According to PET-OMAD-S+D3(BJ) (machine-learned potential), TiSn3S5Se3 (P3m1, trigonal) (remark: without LO-TO splitting) has a highest Γ-point phonon frequency of 354 cm^-1.

According to PBE+D3(BJ), WZ indium phosphide ((0001) plane strained biaxially by +2%) has an E_strained − E_unstrained of 8.533 meV atom⁻¹ and an avg. in-plane stress (+ = tension) of 2.550 GPa.

At the rev-vdW-DF2 level, Ge4SSe3 (Pm) (-1% uniaxial strain along [100]) shows an E_strained − E_unstrained of 0.123 meV atom⁻¹ and a uniaxial tensile stress (negative in compression) of -0.186 GPa.

At the r2SCAN+D3(BJ) level, SeI2 (P42/mnm) shows a unit-cell parameter a of 8.046 Å, a lattice constant c of 3.889 Å, a ρ_calc of 4.390 g/cm3 and an average nearest-neighbor distance of 2.803 Å.

At the PBEsol level, CaPbTi2O6 (P4mm, tetragonal) (remark: doubtful) shows an effective mass of electrons of 0.88 m0.

At the r2SCAN+D3(BJ) level, LiBiSCl2 (Cmcm) shows an atomic volume of 21.6 A^3/atom.

At the revPBE level, WSSe (P-3m1, trigonal) ((0001) plane strained biaxially by +1.5%) shows a computed electronic band gap of 0.75 eV. Experimentally, WSSe (P3m1) has an optical gap of 1.84 eV (film, 1 layer, photoluminescence band centre).

According to Tersoff (force field), SiGe (Imm2, orthorhombic) (-0.8% axial strain in the [100] direction) has an E_strained − E_unstrained of 0.611 meV atom⁻¹ and a uniaxial tensile stress (negative in compression) of -1.147 GPa.

According to PBE, beta-silicon carbide has an energy relative to the R3m phase of 0.37 meV atom⁻¹.

At the HSE06 level, NaCrO2 (sodium chromite) (C2/m, monoclinic) shows a largest atomic spin magnetic moment of 2.875 μ_B.

At the r2SCAN+rVV10 level, SnMoSe4 (P2/m, monoclinic) shows an average distance from the Se site to its first coordination shell of 2.603 Å.

At the PBE+D3(BJ) level, Li2O (lithium oxide) (Pn-3m, cubic) shows an atomic volume of 11.6 A^3/atom. In experiments on Li2O (Fm-3m), the volume is 8.19 Å³/atom (diffraction).